Computed values

Calculations on a (110)-oriented intermetallic Y5PtAu4 surface (P4/mmm) (5.0 Å film) with HSE (remark: doubtful: it includes the strain energy of another functional's geometry) yield a surface energy of 1.03 J/m2. With PET-OMat-S (machine-learned potential), we obtain for Ag substituting for Nb in InNbO4 (P2/c) (1 in 4) a substitution energy of 11.36 eV. With LDA, we obtain for a neutral B interstitial in Mg5Pt6Ni (Immm) (36-atom cell) a density of states within about 0.4 eV of the Fermi level of 0.422 states/eV per atom. Calculations on a zinc atom occupying a niobium lattice site (ZnNb) (site 1 of 2) in NbSe2 (niobium selenide) (P63/mmc) (1 in 12) with HSE06+D3(BJ) yield a density of states within about 0.4 eV of the Fermi level of 0.470 states/eV per atom. With HISS, we obtain for a (110)-oriented intermetallic LaY4Au5 surface (P4/mmm) (7.5 Å film) a calculated band gap of 0.00 eV. With GGA-PBEsol, we obtain for a germanium atom occupying an arsenic lattice site (GeAs) in Ba2CdAsBi (Cmc21) (1 in 6) (remark: doubtful) a net spin moment of the cell of 0.464 μB and a largest spin moment on one atom of 0.104 μB. Calculations on intermetallic Co5Pd4Ni (P3m1) with HSE (remark: doubtful: the cell isn't fully relaxed) yield a density of states within about 0.4 eV of the Fermi level of 0.445 states/eV per atom, a spin polarisation near the Fermi level of -43.78 % and a largest spin moment on one atom of 2.330 μB. Calculations on ScRuC2 (scandium ruthenium carbide) (P4/nmm) with HSE yield a volume of 11.5 Å³/atom. Calculations on a (100)-oriented ε1-Cu3Ge surface (10.4 Å film) with PET-OMat-S (machine-learned potential) yield a surface energy of 0.96 J/m2. Calculations on ZrW2O8 (zirconium tungsten oxide) (P-3m1) with SevenNet-l3i5+D3(BJ) (machine-learned potential) (remark: without LO-TO splitting) yield a highest zone-center phonon of 996 cm-1. In the lab, ZrW2O8 (P213) shows a highest zone-centre phonon of 1030 cm⁻¹ (powder, 298 K, Raman). With LDA, we obtain for a thin (001)-oriented layer of intermetallic Fe3Pt2 (about 9 Å thick ({100} on the underlying cubic axes), with Mn for the outermost Fe) a density of states within about 0.2 eV of the Fermi level of 1.123 states/eV per atom, a spin polarisation near the Fermi level of -34.07 % and a largest spin moment on one atom of 3.575 μB. With GGA-PBEsol, we obtain for intermetallic NbVAu10 (C2/m) (remark: not the ground state) a bulk modulus of 172 GPa. Calculations on neutral hydrogen in an interstitial position (H_i) in elpasolite Cs2NaYCl6 (30-atom cell) with GGA-PBEsol yield a largest shift of a host atom of 0.167 Å. With r2SCAN+rVV10, we obtain for neutral antisite tantalum on the molybdenum sublattice (TaMo) (next to 6 Se) in Ta2Mo2Se5Te3 (P3m1) (36-atom cell, from the pure elements) a formation energy of -0.76 eV. With HISS, we obtain for a silver atom occupying an indium lattice site (AgIn) in TiAl3-type Pd3In (I4/mmm) (1 in 8) a density of states within about 0.4 eV of the Fermi level of 0.278 states/eV per atom. With GGA-PBEsol, we obtain for Hf3C2N (P-3m1) a density of states within about 0.4 eV of the Fermi level of 0.159 states/eV per atom.